Computed values

## A-type O3Y2(0001) slab, 5.8 Å film
r2SCAN meta-GGA results
electron affinity χ: 2.1 eV
expt.: O3Y2 (Ia-3): electron affinity = 1.84 eV

## BiSbTe3, freestanding sheet
GGA-PBEsol results
electron affinity χ: 4.4 eV

## S2Sn(0 0 1) slab (#227), 5.2 Å film
revTPSS results
electron affinity χ: 4.4 eV
expt.: S2Sn (2H polytype, hexagonal layered, P-3m1): electron affinity = 4.16 eV (single crystal, (001) face, 300 K, IPES and XPS secondary electron cut-off)

## NiAs-type MgTe (P63/mmc), (10-10) surface, 18.3 Å film
HSEsol results
electron affinity χ: 4.4 eV

## ZrSiO4 (I41/amd), (110) surface, 4.7 Å film
GGA-PBE results
electron affinity χ: 3.8 eV

## CuPt-ordered GaP0.5As0.5(11-20) slab (#160), 5.8 Å film
DFT-LDA results
electron affinity χ: 5.2 eV

## Zn3SO2 (Cmc21), (110) surface, 15.3 Å film
AM05 results
electron affinity χ: 4.5 eV

## rock-salt SrTe(1 1 0) slab (#225), 11.9 Å film
HSE06+D3(BJ) results
electron affinity χ: 2.4 eV
expt.: SrTe (Fm-3m): electron affinity = 2.4 eV (temperature dependence of conductivity and thermionic emission)